Compound; Space group; System; Functional; Remark; Result; observed
Cd3HgZn4Te8; R3m; -; WC; -; calculated band gap 0.42 eV; -
In5N3As2; R3m; -; r²SCAN; -; volume 20.1 Å³/atom; -
V2CSb; P63/mmc; +4.5% biaxial strain in the (0001) plane, other dimensions held; HISS+SOC; -; calculated band gap 0.00 eV; -
CoNi3Si8; Cmmm; +1.5% (010) biaxial strain; GFN1-xTB (tight binding); -; volume 14.6 Å³/atom; -
SrLa2Se2F4; I4/mmm; -; HSE; -; calculated band gap 2.19 eV; -
In2CN2O2; P63/mmc; -; HSE; doubtful: it includes the strain energy of another functional's geometry; energy of formation -0.70 eV/atom; -
C6H14O5; C2; pressure: 3 GPa; rVV10; -; calculated smallest direct gap 6.011 eV; -
WAl2OF5; I4mm; -; GGA-PBEsol; -; volume 16.7 Å³/atom; -
Ti5Mo3; P4/mmm; -; PBEsol+DMFT; -; "largest lasting moment of a d shell in the paramagnet 0.203 μB; largest instantaneous moment of a d shell 1.765 μB; mass enhancement of the quasiparticles 1.174"; -
VPt3; Pm-3m; +2% biaxial strain in the (001) plane; GGA-PBEsol; -; "density 17.92 g/cm³; mean distance to the nearest neighbour 2.734 Å; shortest distance from V to its first shell of neighbours 2.734 Å; longest distance from V to its first shell of neighbours 2.790 Å; strain normal to the (001) plane -2.129 %"; -
body-centered cubic V; -; +2% (111) biaxial strain; r²SCAN; -; calculated band gap 0.00 eV; unstrained V (Im-3m): band gap = 0 eV (a metal, no gap)
Ti2Co3Al3; P4mm; -; revTPSS; -; density of states within about 0.2 eV of the Fermi level 0.590 states/eV per atom; -
Pb3CdTe4; R-3m; -; r2SCAN+rVV10; -; "hole mass (harmonic mean over directions) 0.244 m_e; shear modulus (Hill average) 19.33 GPa; Young's modulus (Hill average) 51.07 GPa; elastic constant C11 71.31 GPa; elastic constant C12 34.87 GPa"; -
VMo2SiN2; P4mm; -; r²SCAN; -; energy of formation -0.28 eV/atom; -
C20H20AsF6O4S12; P-1; -; rVV10; -; "lattice constant a 5.542 Å; lattice constant b 9.398 Å; lattice constant c 15.69 Å; density 2.000 g/cm³; mean distance to the nearest neighbour 1.353 Å; shortest distance from H to its first shell of neighbours 1.093 Å"; a = 5.752, b = 9.428, c = 15.874 Å (single crystal, 293 K, single-crystal X-ray diffraction, on the paper's own axes)
C4H12F4O2Se2Sn2; P-1; pressure: 4 GPa; DFT-LDA; -; calculated smallest direct gap 3.662 eV; -
La6C2InSb; Fm-3m; -; HSE; -; energy of formation -0.58 eV/atom; -
ZrNb2AlC2; P6_3/mmc; -; PET-OMAD-S (machine-learned potential); -; "shear modulus (Hill average) 113.2 GPa; Young's modulus (Hill average) 278.0 GPa; elastic constant C11 305.5 GPa; elastic constant C12 90.02 GPa; elastic constant C13 112.3 GPa; elastic constant C33 289.9 GPa"; -
palmierite-type Sr3V2O8; -; -; HSE; -; calculated smallest direct gap 5.555 eV; band gap = 3.45 eV (powder, 295 K, UV-visible diffuse reflectance)
HgReF6; R-3; -; r²SCAN; -; "density of states within about 0.2 eV of the Fermi level 0.804 states/eV per atom; spin polarisation near the Fermi level 99.99 %; largest spin moment on one atom 1.064 μB"; -
Ga3AlO6; Cmc2_1; -; HSE; -; "density 5.269 g/cm³; mean distance to the nearest neighbour 1.829 Å; lattice constant a 8.178 Å; lattice constant b 9.373 Å; lattice constant c 5.462 Å"; -
C2As2F12N2Te4; P2_1/c; pressure: 4 GPa; r2SCAN+D3(BJ); without LO-TO splitting; top optical phonon 2387 cm-1; -
C8H8Br4; P2_1/c; pressure: 2 GPa; HSE06+D3(BJ); without LO-TO splitting; top optical phonon 3166 cm-1; -
Ga2B2As3Sb; P3m1; -2% (10-10) biaxial strain; r²SCAN; -; volume 18.8 Å³/atom; -